Calculated properties

Q: What does LAK give for VMo3 (Immm)?
A: The V/N is 15.7 Å3/atom.

Task: estimate the SG4 result for MgGa2O4 (Cmcm).
Answer: V/N 9.4 Å3/atom

Task: estimate the HLE16 result for ordered AlAs0.2Sb0.8 (Imm2).
Answer: hole effective mass (harmonic mean over directions) 0.222 mₑ

Task: estimate the DFT (PBEsol) result for In3 Li1 (Pm-3m) (remark: doubtful: the k-mesh, or the interpolation on it, may be too coarse).
Answer: density of states N(E) averaged over approximately E_F ± 0.2 eV 0.451 states/eV per atom and average band velocity magnitude at E_F 10.56 10⁵ m/s

Q: What does DFT (PBEsol) give for delafossite LuAgO2?
A: The V/N is 15.3 Å3/atom.

Task: estimate the optB86b-vdW result for ordered MgGe0.5Sn0.5 (I4/mmm).
Answer: density of states N(E) averaged over approximately E_F ± 0.2 eV 0.419 states/eV per atom, average band velocity magnitude at E_F 11.41 10⁵ m/s, free-carrier plasma energy averaged over all directions 9.339 eV, in-plane Drude plasma frequency 10.11 eV, ρ_0λ averaged over transport directions 7.675 10⁻¹⁶ Ω m² and bulk resistivity × MFP, basal plane 6.811 10⁻¹⁶ Ω m²

Task: estimate the PET-MAD-S 1.6 (machine-learned potential) result for Cd3Hg2S4Te (Imm2).
Answer: G_Hill 15.00 GPa, VRH Young's modulus 41.11 GPa, ν (Hill average) 0.371, longitudinal sound velocity v_l (polycrystalline) 3.482 km s⁻¹, transverse sound velocity v_t of the polycrystalline aggregate 1.578 km s⁻¹ and Debye temperature from elastic wave velocities 175.7 K

Task: estimate the MS0 result for L12 Ni3Al.
Answer: magnetization M 0.25 μB/atom
In experiments on Ni3Al (Pm-3m), the saturation moment per atom is 0.0575 μB (L12).

Q: What does DFT (PBEsol) give for Be3 Hg3 Se4 Te2 (P3m1)?
A: The heat of formation is -0.29 eV atom⁻¹.

Q: What does SevenNet-0 (machine-learned potential) give for antiperovskite Cr3PtN (remark: not the ground state; without LO-TO splitting)?
A: The ω_max(Γ) is 575 cm⁻¹.

Q: What does PET-OMAD-S (machine-learned potential) give for Al1 Au2 Cd1 (Cm) (remark: without LO-TO splitting)?
A: The ω_max(Γ) is 229 cm⁻¹.

Q: What does rVV10 give for Hf1 Se6 Sn1 Ta1 (P3m1)?
A: The heat of formation is -0.73 eV atom⁻¹.

Task: estimate the r2SCAN+rVV10 result for Cd2 Rh1 (P4/mmm).
Answer: heat of formation -0.16 eV atom⁻¹

Task: estimate the PET-OMAD-S (machine-learned potential) result for diamond (C).
Answer: V/N 5.6 Å3/atom
In experiments on C (Fd-3m), the volume is 5.67 Å³/atom (293 K, diffraction).

Q: What does Tersoff (force field) give for orthorhombic tridymite (SiO2) (C2221) (+1% equibiaxial strain in (001))?
A: The energy relative to the unstrained structure is 1.392 meV per atom and the avg. in-plane stress (+ = tension) is 1.403 GPa.

Q: What does DFT (LDA) give for C4 Ge1 Si3 Sn2 (R3m)?
A: The V/N is 13.9 Å3/atom.

Q: What does DFT (PBEsol) give for Hf1 Ir1 Ru1 Si2 (I-4m2)?
A: The lowest zone-center optical phonon frequency (negative if imaginary) is 73.72 cm⁻¹.

Q: What does DFT (PBEsol) give for Al1 La2 Ni8 Si1 (Immm)?
A: The Debye temperature from elastic wave velocities is 379.3 K.

Task: estimate the hybrid DFT (HSE06) result for La2ScAg (P4mm).
Answer: Debye temperature from elastic wave velocities 183.1 K

Q: What does DFT (PBEsol) give for Ca1 Ir2 Zr2 (I4/mmm)?
A: The bulk modulus B is 127 GPa.

Q: What does SevenNet-l3i5 (machine-learned potential) give for anti-CdI2-type Ti2O (-2% uniaxial strain parallel to [1-100])?
A: The lowest zone-center optical phonon frequency (negative if imaginary) is 187.5 cm⁻¹.

Q: What does r2SCAN+rVV10 give for Mn1 Ti3 (Immm) (pressurized to 3 GPa)?
A: The density of states N(E) averaged over approximately E_F ± 0.2 eV is 0.718 states/eV per atom and the average band velocity magnitude at E_F is 3.115 10⁵ m/s.

Task: estimate the DFT (r2SCAN) result for Fe1 Si1 (Pm-3m) (+1% equibiaxial strain in (111)).
Answer: V/N 10.2 Å3/atom

Q: What does r2SCAN0 give for Al2 S1 Se2 (Cm)?
A: The calculated band-gap energy is 2.97 eV.

Task: estimate the BEEF-vdW result for Co1 Cu1 Rh4 Ti6 (I4/mmm).
Answer: calculated band-gap energy 0.00 eV

Q: What does DFT (PBEsol) give for In5Ga3Sb8 (R3m)?
A: The G_Hill is 22.44 GPa, the VRH Young's modulus is 57.74 GPa, the elastic stiffness c11 is 77.51 GPa, the elastic stiffness c12 is 30.41 GPa, the elastic stiffness c13 is 25.90 GPa and the elastic stiffness c33 is 86.34 GPa.

Task: estimate the SevenNet-0+D3(BJ) (machine-learned potential) result for ordered SnS1.5Te0.5 (P-3m1) (+0.5% equibiaxial strain in (0001)) (remark: without LO-TO splitting).
Answer: ω_max(Γ) 263 cm⁻¹

Task: estimate the DFT (LDA) result for Mn2FeSn (F-43m) (remark: doubtful: it includes the strain energy of another functional's geometry).
Answer: heat of formation 0.39 eV atom⁻¹

Q: What does GW (G0W0 from PBE) give for B1 LiCl?
A: The calculated band-gap energy is 9.29 eV.
In experiments on LiCl (Fm-3m), the band gap is 9.4 eV (rock salt, mostly low-temperature values).

Task: estimate the DFT (r2SCAN) result for Ba1 C1 Cs1 F1 O3 (P-6m2).
Answer: heat of formation -2.61 eV atom⁻¹

Q: What does AM05 give for Ti2Pb (Cmcm)?
A: The calculated band-gap energy is 0.00 eV.

Task: estimate the DFT (PBEsol) result for Mg5Se3Te2 (Imm2) (remark: without LO-TO splitting).
Answer: ω_max(Γ) 298 cm⁻¹